α-GeSe (space group No. 62), nanosheet, 3 layers | LDA | calculated smallest direct gap 0.844 eV [measured: GeSe (Pnma): smallest direct gap = 1.52 eV (nanostructure, 4 layers, diffuse reflectance)]
WMoSe4 (space group Pmma) | HSE06@PBE | calculated smallest direct gap 1.583 eV [measured: WMoSe4 (alloy, P63/mmc): smallest direct gap = 1.6 eV (80 K, reflectance)]
BiAsO4 (space group I41/a) | RPBE | calculated smallest direct gap 2.883 eV
MoSSe (space group No. 164), nanosheet, 2 layers | HSE06@PBE | calculated smallest direct gap 2.238 eV
PdTiSi (space group No. 216), (110)-oriented surface, 8.2 Å film | HSE03 (remark: doubtful: the step to a band edge, which was taken from another method's bands, may not hold here) | calculated smallest direct gap 0.320 eV
MoSeTe (space group No. 186) | PBE0@PBE | calculated smallest direct gap 2.505 eV
InSbSe3 (space group No. 160), nanosheet, 1 layer | LDA | calculated smallest direct gap 1.246 eV [measured: bulk InSbSe3 (Pnma): band gap = 0.92 eV (optical measurement)]
4H-CdI2 (space group P63mc) | HSE06@PBE | calculated smallest direct gap 3.141 eV [measured: smallest direct gap = 3.8 eV (at an unstated temperature, by optical reflectivity, on a single crystal)]
Hg2SSe (space group P3m1), (11-20) surface, 8.5 Å film | WC | calculated smallest direct gap 0.881 eV
rutile SnO2, (001)-oriented surface, 8.0 Å film | GLLB-SC | calculated smallest direct gap 2.823 eV [measured: bulk SnO2 (P42/mnm): band gap = 3.6 eV (300 K, optical)]
In2PBr (space group No. 31), (100)-oriented surface, 8.3 Å film | PBEsol+D3(BJ) | calculated smallest direct gap 1.061 eV
Ge2NI (space group No. 31), nanosheet, 2 layers | LDA | calculated smallest direct gap 0.929 eV
Ge3Si (space group P-4m2), (100) surface, 5.9 Å film, hydrogen-capped | PBEsol | calculated smallest direct gap 1.371 eV
Al2GaInSb4 (space group No. 8) | r2SCAN | calculated smallest direct gap 0.750 eV
SnPbO2 (space group No. 99), nanosheet, 2 layers | LDA | calculated smallest direct gap 1.441 eV
CuLaOSe (space group No. 129), (100)-oriented surface, 4.0 Å film | RPBE | calculated smallest direct gap 1.455 eV [measured: bulk CuLaOSe (tetragonal, P4/nmm): band gap = 2.82 eV (direct)]